Calculated properties

Calculations on LiRhSnO₄ [Imma] with DFT-HSE06 yield a formation energy of -1.6 eV per atom. Calculations on Zr₅CdPb₃ [P6₃/mcm] with DFT-r2SCAN yield a formation energy of -0.4 eV per atom. With DFT-HSE06, we obtain for wurtzite CdO a formation energy of -1.0 eV per atom. As measured, CdO (fcc, Fm-3m) has a formation enthalpy of -258.2 kJ/mol (298 K). With DFT-HSE06, we obtain for MnVO₄ [Cmcm] a formation energy of -2.2 eV per atom. With r²SCAN+rVV10, we obtain for LaVGe₃ [P6₃/mmc] a formation energy of -0.7 eV per atom. With DFT-HSE06, we obtain for Sn₂Sb₂Se₅ [Pnma] a formation energy of -0.3 eV per atom. Measurements on Sn2Sb2Se5 (phase not stated) find a formation enthalpy of -338.6 kJ/mol (298 K, EMF). With HSEsol, we obtain for defect chalcopyrite CdIn₂Te₄ a formation energy of -0.5 eV per atom. Calculations on Bi₆TaO₁₂ [R-3] with DFT-r2SCAN yield a formation energy of -1.6 eV per atom. With r²SCAN+rVV10, we obtain for BaMnTe₂ [Pnma] a formation energy of -1.3 eV per atom. With HSE06+D3, we obtain for CuZn₂GaTe₄ [I-42m] a formation energy of -0.4 eV per atom. Calculations on SrHgPb [P63mc] with r²SCAN+rVV10 yield a formation energy of -0.6 eV per atom. Calculations on InSb₃S₆ [Cmc2₁] with r²SCAN+rVV10 yield a formation energy of -0.3 eV per atom. Calculations on thortveitite-type Ca₂As₂O₇ [C2/m] with PBE0 yield a formation energy of -2.2 eV per atom. With r²SCAN+rVV10, we obtain for CdSbSe₂Cl [C2/m] a formation energy of -0.7 eV per atom. Calculations on Er₅Rh₂O₁₂ [C2/m] with DFT-r2SCAN yield a formation energy of -2.9 eV per atom. Calculations on Ce₄MgN₅ [I4/m] with DFT-r2SCAN yield a formation energy of -1.5 eV per atom. With DFT-r2SCAN, we obtain for TiNb₃Al₂C₂ [P3m1] a formation energy of -0.7 eV per atom. With r²SCAN+D4, we obtain for Pt₂S₃ [R-3m] a formation energy of -0.4 eV per atom. With DFT-r2SCAN, we obtain for Ho₆WO₁₂ [R-3] a formation energy of -3.7 eV per atom. With DFT-HSE06, we obtain for Ca2GeO4 [Pnma] a formation energy of -2.7 eV per atom. Calculations on Ca₃Cu₄Si₄ [Immm] with DFT-r2SCAN yield a formation energy of -0.4 eV per atom. With r²SCAN+rVV10, we obtain for AgInTe₂ [I-42d] a formation energy of -0.3 eV per atom. In experiments on AgInTe2 (I-42d), the formation enthalpy is -115.1 kJ/mol, or -0.2982 eV/atom (powder, 298 K, solid-state EMF at 420-489 K). Calculations on cubic RbCaF₃ with DFT-r2SCAN yield a formation energy of -3.7 eV per atom. Calculations on V₂RhC [P6₃/mmc] with DFT-r2SCAN yield a formation energy of -0.5 eV per atom.